First-principles data

FeAsS (P21/c), (010) surface, 5.6 Å film by r²SCAN+rVV10 (remark: doubtful: it includes the strain energy of another functional's geometry) => surface energy 1.53 J/m2
InAlSc2N4 (No. 65) by DFT-PBE => density 5.353 g/cm³, mean distance to the nearest neighbour 2.183 Å, lattice constant a 6.326 Å, lattice constant b 8.982 Å, lattice constant c 3.142 Å, mean distance from Sc to its 6 nearest neighbours 2.238 Å
CoMnSi (No. 62) by DFT (LDA) => formation energy -0.44 eV/atom
beta-Si3N4(0001) slab (No. 176), 4.4 Å film by PW91 => ionization potential 5.88 eV
AlCaSi, (11-20) slab, about 10 Å thick (on the ordered crystal's own axes), with Cd for the outermost Ca by MS2 => work function 4.78 eV
NbSe2 (No. 194), freestanding sheet, 1 layer by PBE+D3(BJ) => work function 5.50 eV [observed: NbSe2 (P63/mmc): work function 5.9 eV]
Ti3CN2 (No. 139) by DFT-r2SCAN => density of states within about 0.2 eV of the Fermi level 0.342 states/eV per atom
Al3CuNi(11-20) slab (No. 164), 4.1 Å film by DFT-r2SCAN => work function 4.66 eV
GeSiC2 (P3m1), neutral Si interstitial, 36-atom cell, from the pure elements by DFT-PBEsol => formation energy 9.38 eV
MnGe (P213), (001) surface, 7.0 Å film by rSCAN => density of states within about 0.2 eV of the Fermi level 0.592 states/eV per atom, spin polarisation near the Fermi level -30.88 %, largest spin moment on one atom 3.352 μB
zinc-blende GdO, Gd-site Zr, 1 in 16 by DFT-PBEsol => density of states within about 0.4 eV of the Fermi level 1.357 states/eV per atom, spin polarisation near the Fermi level -64.44 %, net spin moment of the cell 110.5 μB, largest spin moment on one atom 6.821 μB
ordered Ge2.5Si0.5N4 (No. 6), neutral H in an interstitial position, 28-atom cell, from the pure elements by BLYP (remark: doubtful: it includes the strain energy of another functional's geometry) => formation energy 2.38 eV
SnBaS2 (No. 14) by DFT-r2SCAN => lattice constant a 6.142 Å, lattice constant b 12.30 Å, lattice constant c 6.302 Å, density 4.494 g/cm³, mean distance to the nearest neighbour 2.707 Å, β of the conventional cell 96.50 ° [observed: a = 6.092, b = 12.162, c = 6.246 Å (monoclinic, P21/c setting, powder XRD, on the paper's own axes), density 4.65 g/cm³ (monoclinic, calculated from X-ray cell)]
ordered W0.5Mo0.5Sb (No. 187) by AM05 (remark: doubtful: it includes the strain energy of another functional's geometry) => formation energy 0.45 eV/atom
MgGeO3(001) slab (No. 12), 11.9 Å film by rigid-ion Morse (force field) => surface energy 1.13 J/m2
Al2Ga4P3Sb2As (No. 8) by SCAN (remark: doubtful: it includes the strain energy of another functional's geometry) => formation energy -0.36 eV/atom